First-principles data

InSb (C2/m) by HSE06 hybrid DFT -> density of states within about 0.2 eV of the Fermi energy 0.452 states/eV per atom, avg. Fermi velocity vF 12.82 10⁵ m/s
Ti2InSi (P4/mmm), on the lattice of Ti2InGa by r2SCAN meta-GGA -> mean nearest-neighbour (NN) spacing 2.755 Å, average distance from the Si site to its 12 nearest neighbors 2.771 Å
Ge1 Mo1 O4 (I41md) by HSE06 hybrid DFT -> maximum spin magnetic moment on a single atom 1.776 Bohr magnetons
Cu1 Ga3 La1 (I4mm) by MACE-MPA-0 (machine-learned potential) -> atomic volume 19.6 Å^3/atom [lab value: volume 19.17 Å³/atom (293 K, diffraction)]
Cd1 Pb2 S2 Se2 Sn1 (Pm), biaxially strained by -0.8% in the (100) plane by r2SCAN meta-GGA -> atomic volume 25.6 Å^3/atom
Ta11 W1 (Cmmm), biaxially strained by +4.5% in the (001) plane by r2SCAN meta-GGA -> longest W–neighbour distance in the first coordination sphere 2.876 Å, (001) out-of-plane strain -5.582 %
B1 In1 Li2 S4 (Aem2) by GGA-PBEsol -> ΔE relative to the I-4 configuration 31.42 meV per atom
europium hydride chloride (P4/nmm), +0.5% strain applied along the [110] axis by HSE06 hybrid DFT -> maximum spin magnetic moment on a single atom 6.816 Bohr magnetons
CaNaAuGeS4 (C2) by r2SCAN meta-GGA -> ΔEf -1.04 eV/atom
Mg2 Mo1 O5 (Cmcm), under 15 GPa pressure by MACE-MPA-0 (machine-learned potential) -> atomic volume 11.2 Å^3/atom
Ti3Ni4 (R-3) by MACE-MPA-0 (machine-learned potential) -> atomic volume 13.3 Å^3/atom [lab value: volume 13.03 Å³/atom (293 K, diffraction)]
C3 N4 Zr7 (R-3m) by r2SCAN meta-GGA -> ΔEf -1.63 eV/atom